alpha-MoO3 in Pnma | rev-vdW-DF2 | calculated minimum direct energy gap 2.635 eV [lab value: MoO3 (orthorhombic alpha-MoO3, Pnma): smallest direct gap = 3.2 eV (nanostructure, diffuse reflectance spectroscopy)]
BaHI in P4/nmm, shear strain of +1.12% between the [100] and [001] directions | HSE06 | calculated band gap E$_{g}$ 3.8 eV
scandium cadmium tin oxide Sc$_{2}$Cd$_{3}$SnO$_{8}$ in Cm, +3% [001] uniaxial strain | r²SCAN | longest center-to-vertex distance in the O coordination polyhedron 2.383 Å | avg. transverse strain ε$_{T}$ -0.995 %
α-quartz-type CO$_{2}$ | SevenNet-l3i5+D3(BJ) (machine-learned potential) | volume 8 Å^3/atom [lab value: CO2 (Pa-3): volume = 14.82 Å³/atom (150 K, diffraction)]